With DFT (r2SCAN), we obtain for rock-salt ZrN (Fm-3m) (+2.4% biaxial strain in the (001) plane) a N(E) within ~0.2 eV of EF of 0.333 states/eV per atom, an average band velocity magnitude at EF of 10.07 10⁵ m/s, a ħω_p (directional average) of 8.621 eV, an intraband plasma energy for polarisation parallel to the basal plane of 8.493 eV, an intraband plasma frequency ωp (E ∥ c) of 8.872 eV and a bulk resistivity × MFP, directional mean of 6.946 10⁻¹⁶ Ω m². Experiment gives ZrN (Fm-3m) a plasma energy of 7.35 eV (film, 295 K, Drude-Lorentz fit to published optical spectra), a plasma energy of 7.66 eV (film, 295 K, Drude-Lorentz fit to published optical spectra) and a plasma energy of 8.08 eV (film, Drude-Lorentz fit to a published dielectric function).
With DFT (r2SCAN), we obtain for trigonal HfTiCN (P3m1, #156) a N(E) within ~0.2 eV of EF of 0.345 states/eV per atom, an average band velocity magnitude at EF of 4.506 10⁵ m/s, a shear modulus (VRH average) of 147.8 GPa, a modulus of elasticity (Hill average) of 371.2 GPa, an elastic constant C11 of 498.4 GPa and an elastic constant C12 of 158.2 GPa.
Calculations on kotulskite (PdTe) (under uniaxial strain of -1.2% in the [0001] direction) with DFT (r2SCAN) yield a N(E) within ~0.2 eV of EF of 0.486 states/eV per atom, an average band velocity magnitude at EF of 6.020 10⁵ m/s, a ħω_p (directional average) of 5.813 eV, an intraband plasma energy for polarisation parallel to the basal plane of 5.280 eV, an intraband plasma frequency ωp (E ∥ c) of 6.754 eV and a bulk resistivity × MFP, directional mean of 9.755 10⁻¹⁶ Ω m².
With DFT-PBEsol, we obtain for cubic V3Co (Pm-3n, #223) a N(E) within ~0.2 eV of EF of 0.798 states/eV per atom, a shear modulus (VRH average) of 118.4 GPa, a modulus of elasticity (Hill average) of 303.5 GPa, an elastic constant C11 of 442.8 GPa, an elastic constant C12 of 125.8 GPa and an elastic constant C44 of 97.29 GPa.
Calculations on tetragonal MoH2 (I4/mmm, #139) (lattice parameters set to TiH2 values) with DFT (r2SCAN) yield a N(E) within ~0.2 eV of EF of 0.403 states/eV per atom, an average band velocity magnitude at EF of 5.578 10⁵ m/s, a shear modulus (VRH average) of 92.35 GPa, a modulus of elasticity (Hill average) of 242.4 GPa, an elastic constant C11 of 352.8 GPa and an elastic constant C12 of 129.5 GPa.
With DFT (r2SCAN), we obtain for hcp Ag (P63/mmc) a N(E) within ~0.2 eV of EF of 0.264 states/eV per atom, an average band velocity magnitude at EF of 13.82 10⁵ m/s, a ħω_p (directional average) of 9.270 eV, an intraband plasma energy for polarisation parallel to the basal plane of 9.293 eV, an intraband plasma frequency ωp (E ∥ c) of 9.224 eV and a bulk resistivity × MFP, directional mean of 8.465 10⁻¹⁶ Ω m². As measured, Ag (Fm-3m) has a plasma energy of 9.01 eV (from infrared optical properties), a plasma energy of 9.12 eV (Drude model) and a plasma energy of 9.1 eV (Drude, interband term separate).
Calculations on WTaC2 (Imm2) with DFT-PBE yield a N(E) within ~0.2 eV of EF of 0.587 states/eV per atom and an average band velocity magnitude at EF of 3.246 10⁵ m/s.
Calculations on trigonal AgCuSn3 (P3m1, #156) with DFT (r2SCAN) yield a N(E) within ~0.2 eV of EF of 0.413 states/eV per atom.
With RPBE, we obtain for body-centered tetragonal In a N(E) within ~0.2 eV of EF of 0.487 states/eV per atom, an average band velocity magnitude at EF of 14.05 10⁵ m/s, an elastic constant C11 of 27.02 GPa, an elastic constant C12 of 26.96 GPa, an elastic constant C13 of 28.58 GPa and an elastic constant C33 of 34.16 GPa. In the lab, it shows a C11 of 45.2 GPa (tetragonal, single crystal), a C12 of 40 GPa (single crystal), a C13 of 40.5 GPa (single crystal, 293 K) and a C33 of 45.1 GPa (tetragonal, single crystal).
With DFT-PBEsol, we obtain for NbVC (P3m1) a N(E) within ~0.2 eV of EF of 0.593 states/eV per atom, an average band velocity magnitude at EF of 2.362 10⁵ m/s, an elastic constant C11 of 428.6 GPa, an elastic constant C12 of 145.6 GPa, an elastic constant C13 of 124.8 GPa and an elastic constant C33 of 420.3 GPa.
Calculations on Cu (Fm-3m) with SCAN yield a N(E) within ~0.2 eV of EF of 0.283 states/eV per atom and an average band velocity magnitude at EF of 11.47 10⁵ m/s.
With DFT (LDA), we obtain for cubic WSi (Pm-3m, #221) a N(E) within ~0.2 eV of EF of 1.065 states/eV per atom and an average band velocity magnitude at EF of 4.703 10⁵ m/s.
With DFT (r2SCAN), we obtain for nickeline (NiAs) (P63/mmc) (-2% biaxial strain in the (0001) plane) a N(E) within ~0.2 eV of EF of 0.472 states/eV per atom, a strain energy per atom of 9.614 meV atom⁻¹ and a mean in-plane normal stress in the tension-positive convention of -5.492 GPa.
With DFT (r2SCAN), we obtain for RuAl (P-6m2) a N(E) within ~0.2 eV of EF of 0.457 states/eV per atom, an average band velocity magnitude at EF of 7.095 10⁵ m/s, a ħω_p (directional average) of 7.377 eV, an intraband plasma energy for polarisation parallel to the basal plane of 5.288 eV, an intraband plasma frequency ωp (E ∥ c) of 10.36 eV and a bulk resistivity × MFP, directional mean of 8.057 10⁻¹⁶ Ω m².
With AM05, we obtain for Pd (under 6 GPa) a N(E) within ~0.2 eV of EF of 2.077 states/eV per atom, an average band velocity magnitude at EF of 3.062 10⁵ m/s, a ħω_p (directional average) of 7.670 eV and a bulk resistivity × MFP, directional mean of 3.965 10⁻¹⁶ Ω m². When Pd (Fm-3m) at ambient pressure is measured, the plasma energy is 5.5 eV.
With DFT-PBE, we obtain for NiCuAl (P3m1) a N(E) within ~0.2 eV of EF of 0.555 states/eV per atom, an average band velocity magnitude at EF of 4.766 10⁵ m/s, a ħω_p (directional average) of 5.776 eV, an intraband plasma energy for polarisation parallel to the basal plane of 5.253 eV, an intraband plasma frequency ωp (E ∥ c) of 6.700 eV and a bulk resistivity × MFP, directional mean of 9.007 10⁻¹⁶ Ω m².
With r2SCAN+rVV10, we obtain for L12 HfIr3 a N(E) within ~0.2 eV of EF of 0.652 states/eV per atom and an average band velocity magnitude at EF of 5.087 10⁵ m/s.
Calculations on fluorite-type AuGa2 (under uniaxial strain of -1.5% in the [001] direction) with DFT-PBEsol yield a N(E) within ~0.2 eV of EF of 0.307 states/eV per atom, an average band velocity magnitude at EF of 11.13 10⁵ m/s, a ħω_p (directional average) of 7.653 eV, an intraband plasma energy for polarisation parallel to the basal plane of 7.712 eV, an intraband plasma frequency ωp (E ∥ c) of 7.532 eV and a bulk resistivity × MFP, directional mean of 10.25 10⁻¹⁶ Ω m².
Calculations on trigonal ordered Sn0.25Si0.75 (P3m1, #156) (lattice parameters set to GeSi3 values) with DFT-PBEsol (remark: doubtful) yield a N(E) within ~0.2 eV of EF of 0.123 states/eV per atom.
Calculations on RuCuAl (I4mm) (on the lattice of NiCuAl) with DFT-PBEsol yield a N(E) within ~0.2 eV of EF of 0.910 states/eV per atom, an average band velocity magnitude at EF of 3.098 10⁵ m/s, a ħω_p (directional average) of 5.113 eV, an intraband plasma energy for polarisation parallel to the basal plane of 5.379 eV, an intraband plasma frequency ωp (E ∥ c) of 4.534 eV and a bulk resistivity × MFP, directional mean of 7.070 10⁻¹⁶ Ω m².
Calculations on rocksalt TiC (Fm-3m, #225) (under 9 GPa) with AM05 yield a N(E) within ~0.2 eV of EF of 0.148 states/eV per atom, a ħω_p (directional average) of 3.601 eV and a bulk resistivity × MFP, directional mean of 23.43 10⁻¹⁶ Ω m².
With r2SCAN+rVV10, we obtain for cubic CaTl3 (Pm-3m, #221) (lattice parameters set to LaTl3 values) a N(E) within ~0.2 eV of EF of 0.518 states/eV per atom and an average band velocity magnitude at EF of 9.359 10⁵ m/s.
With DFT (r2SCAN), we obtain for trigonal NbMoCSi (P3m1, #156) (lattice parameters set to WMoCSi values) a N(E) within ~0.2 eV of EF of 0.667 states/eV per atom, an average band velocity magnitude at EF of 2.751 10⁵ m/s, a ħω_p (directional average) of 3.640 eV, an intraband plasma energy for polarisation parallel to the basal plane of 3.543 eV, an intraband plasma frequency ωp (E ∥ c) of 3.828 eV and a bulk resistivity × MFP, directional mean of 11.56 10⁻¹⁶ Ω m².
Calculations on orthorhombic Nb2IrCu (Pmm2, #25) (lattice parameters set to Mo2IrCu values) with DFT (r2SCAN) yield a N(E) within ~0.2 eV of EF of 0.724 states/eV per atom, an average band velocity magnitude at EF of 3.859 10⁵ m/s, a ħω_p (directional average) of 5.214 eV and a bulk resistivity × MFP, directional mean of 8.769 10⁻¹⁶ Ω m².
With DFT (r2SCAN), we obtain for B2 CuPd (Pm-3m) (remark: doubtful) a N(E) within ~0.2 eV of EF of 0.587 states/eV per atom.
Calculations on Nb (under 6 GPa) with WC yield a N(E) within ~0.2 eV of EF of 1.450 states/eV per atom, an average band velocity magnitude at EF of 5.840 10⁵ m/s, a ħω_p (directional average) of 9.672 eV and a bulk resistivity × MFP, directional mean of 3.749 10⁻¹⁶ Ω m². Measurements on Nb (Im-3m) at ambient pressure find a plasma energy of 7.21 eV (from infrared Drude fit, optical) and a product of resistivity and mean free path of 3.72 10⁻¹⁶ Ω m² (the material constant of Mayadas et al.).
With DFT-PBEsol, we obtain for tetragonal WIr2Al (P4/mmm, #123) a N(E) within ~0.2 eV of EF of 0.240 states/eV per atom, an average band velocity magnitude at EF of 7.936 10⁵ m/s, a shear modulus (VRH average) of 175.0 GPa, a modulus of elasticity (Hill average) of 438.8 GPa, an elastic constant C11 of 594.0 GPa and an elastic constant C12 of 126.5 GPa.
With optB86b-vdW, we obtain for tetragonal HfNbGe2 (P4/mmm, #123) a N(E) within ~0.2 eV of EF of 0.630 states/eV per atom and an average band velocity magnitude at EF of 3.901 10⁵ m/s.
Calculations on rocksalt ScAs (under 2 GPa) with DFT (r2SCAN) yield a N(E) within ~0.2 eV of EF of 0.109 states/eV per atom, a ħω_p (directional average) of 2.713 eV and a bulk resistivity × MFP, directional mean of 49.58 10⁻¹⁶ Ω m².
Calculations on B2 ScAg (Pm-3m, #221) with DFT (LDA) yield a N(E) within ~0.2 eV of EF of 0.867 states/eV per atom, an average band velocity magnitude at EF of 4.257 10⁵ m/s, an elastic constant C11 of 128.6 GPa, an elastic constant C12 of 89.77 GPa and an elastic constant C44 of 50.68 GPa.
With WC, we obtain for hexagonal Ag3Cu3Sn2 (P-6m2, #187) a N(E) within ~0.2 eV of EF of 0.263 states/eV per atom.
Calculations on trigonal WMoCSi (P3m1, #156) with DFT-PBEsol yield a N(E) within ~0.2 eV of EF of 0.343 states/eV per atom, an average band velocity magnitude at EF of 4.398 10⁵ m/s, a shear modulus (VRH average) of 175.3 GPa, a modulus of elasticity (Hill average) of 437.0 GPa, an elastic constant C11 of 456.3 GPa and an elastic constant C12 of 172.1 GPa.